Calculated properties

Q: What does DFT-PBEsol give for the ordered FeGe0.5Si0.5(102) surface [No. 123] (non-spin-polarized)?
A: The γ_surf is 1.6 J/m^2.

Q: What does DFT-r2SCAN give for Ca3Ga11 [No. 71]?
A: The density is 5.36 g cm⁻³, the E_compound − E_competing phases is 48 meV per atom, the crystal binding energy relative to isolated atoms is 3.07 eV atom⁻¹ and the density of states at the Fermi energy is 0.33 per eV per atom.

Task: estimate the DFT-r2SCAN result for Pd6Pt3Ga [No. 11].
Answer: shear modulus 57 GPa and elastic modulus 156 GPa

Task: estimate the r²SCAN+U result for delafossite CuFeO2.
Answer: αV/3 (r2SCAN+U, full QHA, 300 K) 6.0 ppm/K and degree of cancellation of the positive thermal expansivity contribution by negative-γ phonon modes at T = 300 K (Hubbard-corrected r2SCAN) 5 %

Task: estimate the DFT-HSE06 result for LiNbO3-type MgTiO3 [No. 161].
Answer: calculated bandgap energy 5.1 eV
Experiment gives MgTiO3 (R-3) a band gap of 3.7 eV (298 K).

Q: What does optB86b-vdW give for Ca4Se3 [No. 166]?
A: The density is 3.33 g cm⁻³, the E_compound − E_competing phases is 49 meV per atom and the density of states at the Fermi energy is 0.17 per eV per atom.

Q: What does band alignment in G0W0 (on r²SCAN's bands) give for the LaP3O9(110) surface [No. 20]?
A: The G0W0 ionization potential of the most stable surface is 8.88 eV and the electron affinity χ of the lowest-energy surface from G_0W_0 is -0.25 eV.

Q: What does DFT-r2SCAN give for the (0001) surface of Ca2Rh3Zn [R-3m]?
A: The workfunction is 2.8 eV.

Q: What does DFT-r2SCAN give for the (100) facet of geversite (PtSb2)?
A: The ionisation energy is 4.8 eV.

Task: estimate the r²SCAN+rVV10 result for Ga15MoSe40 [No. 1].
Answer: average volume per atom 26 Å³/atom

Q: What does DFT-r2SCAN give for the (100) surface of CdIn5O8 [F-43m] (remark: on (100), next to In and O)?
A: The DFT-r2SCAN reaction barrier for H2 dissociation starting from the free molecule and clean surface is 0.612 eV and the r2SCAN saddle-point energy for H2 dissociation is 0.61 eV.

Q: What does r²SCAN+rVV10 give for a Zn interstitial in Hg2CdTe2S [No. 36] (remark: with one Hg atom pushed out of its site, with the framework broken)?
A: The Eb of one added Zn atom is -0.37 eV.

Task: estimate the DFT-r2SCAN result for the (11-23) surface of BaMgO2 [R-3m].
Answer: ionisation energy 2.9 eV

Q: What does DFT-r2SCAN give for the gamma-CsPbI3(101) surface?
A: The semi-local DFT electron affinity (EA) is 3.15 eV and the depth of the valence band maximum below the vacuum level in semilocal DFT is 6.03 eV.
When CsPbI3 (orthorhombic perovskite, Pnma) is measured, the ionisation energy is 6.25 eV (film, UPS with fitted band onset).

Q: What does DFT-r2SCAN give for Ca2CuO2Cl2 [No. 139]?
A: The calculated bandgap energy is 0.7 eV.
When Ca2CuO2Cl2 (I4/mmm) is measured, the band gap is 2.0 eV (single crystal, 77 K, scanning tunnelling spectroscopy).

Task: estimate the r²SCANh result for Ba16TaP7O24N8 [No. 8].
Answer: net magnetization 0.0 μ_B/atom

Q: What does DFT-r2SCAN give for V5Mn6Ga [No. 71]?
A: The density is 6.77 g cm⁻³, the E_compound − E_competing phases is -3 meV per atom, the crystal binding energy relative to isolated atoms is 4.05 eV atom⁻¹ and the density of states at the Fermi energy is 0.48 per eV per atom.

Q: What does r²SCAN+rVV10 give for the Hg8Zn3ReTe12(011) surface [No. 1]?
A: The γ_surf is 0.3 J/m^2.

Task: estimate the r²SCAN+rVV10 result for LaSn5 [Pmma].
Answer: E_f -0.3 eV atom⁻¹

Task: estimate the RPBE result for the ThGe2(130) surface [No. 65].
Answer: DFT-RPBE adsorption energy Ead of molecularly adsorbed N2 -0.23 eV

Task: estimate the HSE06+D3 result for Cs3Hg2MnCl9 [No. 164].
Answer: average volume per atom 28 Å³/atom

Q: What does DFT-r2SCAN give for suolunite (Ca2Si2O5(OH)2·H2O) [No. 43]?
A: The bulk modulus B is 65 GPa.

Q: What does DFT-PBEsol give for Ba4PtTi3O12 [No. 166]?
A: The net magnetization is 0.0 μ_B/atom.

Task: estimate the r²SCANh result for PbTi7O16 [No. 1].
Answer: calculated bandgap energy 3.4 eV

Q: What does r²SCAN+rVV10 give for the La2Ga2Si(010) surface [No. 63]?
A: The γ_surf is 0.7 J/m^2.

Task: estimate the DFT-HSE06 result for Mg2WO5 [No. 63].
Answer: net magnetization 0.0 μ_B/atom

Task: estimate the DFT-r2SCAN result for Ca2NiIn8 [No. 123].
Answer: E_f -0.4 eV atom⁻¹

Task: estimate the DFT-r2SCAN result for the Ca6MgAg2(100) surface [No. 71].
Answer: workfunction 2.8 eV

Q: What does r²SCAN+rVV10 give for Sc6GeSe5 [No. 12]?
A: The E_f is -1.7 eV atom⁻¹.

Q: What does DFT-r2SCAN give for the perovskite GdNiO3(121) surface [No. 62]?
A: The energy of adsorption of H2O (r²SCAN meta-GGA) is -0.91 eV, the energy of adsorption of NH3 (r²SCAN meta-GGA) is -1.18 eV and the r2SCAN adsorption energy difference (H2O minus NH3) is 0.275 eV.

Task: estimate the DFT-r2SCAN result for Mg2PdCu3 [No. 166].
Answer: average volume per atom 15 Å³/atom

Q: What does r²SCAN+rVV10 give for the BaMg2S3(100) surface [No. 12]?
A: The γ_surf is 0.5 J/m^2.